Nb2Ti2CN (#6), same cell size and shape as Hf2Ti2CN by HSE06 -> density of states within about 0.2 eV of the Fermi level 0.383 states/eV per atom
Ti3Se5Te (#156), same cell size and shape as Zr3Se5Te by r²SCAN+D3(BJ) (remark: without LO-TO splitting) -> highest zone-center phonon frequency 274 cm-1
Ruddlesden-Popper Sr2TiO4 (I4/mmm), +0.5% biaxial strain in the (110) plane by SCAN+rVV10 -> volume 14 Å³/atom; vs lab value: unstrained Sr2TiO4 (I4/mmm): volume 13.58 Å³/atom (diffraction)
L12 Pt3In, (111) biaxial strain, ε = +1.6% by HSE06 (remark: without LO-TO splitting) -> highest zone-center phonon frequency 182 cm-1
Hf3ON (#160) by OFR2 -> volume 14 Å³/atom
Cu2MnZrS4 (#42) by PBEsol -> net magnetic moment 0.0 μB/atom
Cd2Hg2S3Se (#38) by PBEsol -> formation energy -0.4 eV/atom
Zn4SeS3F4 (P1) by PBEsol -> static dielectric constant 6
MgZr2Au (#99) by PET-MAD-S 1.6 (machine-learned potential) -> volume 21 Å³/atom
ZnCd3Se4 (#215) by PBEsol -> volume 27 Å³/atom
Ag2SiS3 (Cc), at 8 GPa by PBEsol -> density 5.402 g/cm³, mean distance to the nearest neighbour 2.197 Å, shortest distance from S to its first shell of neighbours 2.056 Å, longest distance from S to its first shell of neighbours 3.137 Å, change in volume -14.80 %; vs lab value: Ag2SiS3 (monoclinic, P21/c) at ambient pressure: density 4.3988 g/cm³ (calculated from X-ray cell)
RhCu2Al3 (P4/mmm) by r2SCAN -> density 6.598 g/cm³, mean distance to the nearest neighbour 2.564 Å, lattice constant a 2.991 Å, lattice constant c 8.750 Å, mean distance from the Cu site to its 8 nearest neighbours 2.570 Å
GaP2 (#205) by HSE06 (remark: doubtful) -> density of states within about 0.4 eV of the Fermi level 0.347 states/eV per atom
Cs2Mg2SbBi (#99) by r2SCAN -> lowest optical phonon at the zone centre (negative if imaginary) 49.56 cm⁻¹, mean lattice thermal conductivity at 300 K 2.088 W/(m K), lattice thermal conductivity across the c axis at 300 K 2.788 W/(m K), lattice thermal conductivity along the c axis at 300 K 0.690 W/(m K), mean lattice thermal conductivity at 300 K with a single isotope of each element 2.113 W/(m K)
K2Li4LaAcAs4 (#12) by r2SCAN -> static dielectric constant 18
ZrAl3-type Pd3In (I4/mmm) by HSEsol+SOC -> density of states within about 0.2 eV of the Fermi level 0.138 states/eV per atom